DFT results

According to HSE06, trigonal ScCuSSe (space group P3m1) has a calculated band gap of 1.72 eV.
According to r2SCAN, tetragonal Zr₃Au₂Cd (space group P4/mmm) has a density of 10.75 g/cm³, a mean distance to the nearest neighbour of 2.998 Å, a lattice constant a of 3.066 Å, a lattice constant c of 12.82 Å and a mean distance from the Cd site to its 12 nearest neighbours of 3.124 Å.
At the SCAN+rVV10 level, BaAl2O4 (space group Ama2) (+2% biaxial strain in the (001) plane) shows a volume of 15.0 Å³/atom. In experiments on unstrained BaAl2O4 (P6322), the volume is 14.88 Å³/atom (diffraction).
At the HSE06 level, titanite-type CaGe₂O₅ (space group C2/c) shows a calculated band gap of 4.63 eV.
At the LDA level, tetragonal Li₂BaTiO₄ (space group I4̄2m) (+0.75% strain applied along the [001] axis) shows an energy relative to the unstrained cell of 0.210 meV/atom and a uniaxial stress, positive in tension of 0.836 GPa.
According to r2SCAN, L12 Ni₃Sn (+0.8% strain applied along the [001] axis) has a density of 9.732 g/cm³, a mean distance to the nearest neighbour of 2.601 Å, a shortest distance from Ni to its first shell of neighbours of 2.601 Å, a longest distance from Ni to its first shell of neighbours of 2.615 Å and a mean transverse strain of -0.271 %.
At the HSE06 level, tetragonal BaIn₂Ga₂ (space group I4/mmm) shows a calculated band gap of 0.00 eV.
At the PBEsol+U level, ZnN2 (space group C2/m) shows a volume of 13.3 Å³/atom.